Simulation summary

hexagonal Pt4GeSi [P-6m2, no. 187] by MS2 → density of states within about 0.2 eV of the Fermi energy 0.409 states/eV per atom
orthorhombic ScPb2AsO6 [Imm2, no. 44] by PBE → crystal density 8.260 g/cm^3, nearest-neighbor distance averaged over all atoms 2.039 Å, a-axis length 5.623 Å, b 7.963 Å, lattice parameter c 5.660 Å, average nearest-neighbor distance at the 6-coordinate As site 1.878 Å
SnGe [P63mc], +1.6% uniaxial strain along [11-20] by PET-OMat-S (machine-learned potential) → lowest Γ-point phonon frequency excluding acoustic modes (imaginary reported as negative) 32.82 1/cm
orthorhombic CoPtNi2 [Cmmm, no. 65] by PET-OMat-S (machine-learned potential) (remark: without LO-TO splitting) → highest optical phonon frequency at Γ 267 1/cm
trigonal HgZn3S4 [P3m1, no. 156] by PBE0@PBE → calculated minimum direct energy gap 2.586 eV
β-NaFeO2-type ZnGeN2, ε_biax = +1% in the (001) plane by optB88-vdW → calculated Eg 1.60 eV; vs experiment: unstrained ZnGeN2 (beta-NaFeO2-type orthorhombic, Pna21): band gap = 3.4 eV (powder, UV-vis diffuse reflectance)
hexagonal LiGaGe [P63mc, no. 186], +2% equibiaxial strain in (0001), other strain components zero by PBEsol → density of states within about 0.2 eV of the Fermi energy 0.107 states/eV per atom, strain energy 6.783 meV per atom, average in-plane stress (tensile positive) 3.003 GPa
monoclinic HfTiO4 [P21/m, no. 11], under 1.5 GPa by PET-MAD-S 1.6+D3(BJ) (machine-learned potential) → volume per atom 10.5 Å^3/atom
monoclinic Mo4S6SeTe [Pm, no. 6] by PBE+D3(BJ) → a-axis length 5.542 Å, b 3.205 Å, lattice parameter c 12.40 Å, crystal density 5.902 g/cm^3, nearest-neighbor distance averaged over all atoms 2.438 Å, angle β between the conventional lattice vectors a and c 90.02 deg
BaSrTi2O6 [Amm2], -2.4% biaxial strain in the (001) plane by SevenNet-l3i5+D3(BJ) (machine-learned potential) (remark: without LO-TO splitting) → highest optical phonon frequency at Γ 790 1/cm
CrFeAl2Ge2 [P-4m2], +1% biaxial strain in the (100) plane by TPSS → magnetic moment per atom 0.49 μB per atom
trigonal Au5Pd3Sn8 [P-3m1, no. 164], in the unit cell of Au5Cu3Sn8 by r2SCAN → density of states within about 0.4 eV of the Fermi energy 0.374 states/eV per atom
orthorhombic GeSc2Se2Te2 [Imm2, no. 44] by optB88-vdW (remark: doubtful) → reciprocal of the direction-averaged inverse hole effective mass 0.531 m₀
orthorhombic Ta2O5 [Cmmm, no. 65], Cmmm starting structure by PBEsol (remark: without LO-TO splitting) → highest optical phonon frequency at Γ 855 1/cm
cobalt pentlandite (Co9S8) by r2SCAN → volume per atom 13.5 Å^3/atom; vs experiment: volume = 14.39 Å³/atom (diffraction)
trigonal WMoSi2C4 [P3m1, no. 156], ε_biax = -0.5% in the (0001) plane by PBEsol → (0001) out-of-plane strain 0.303 %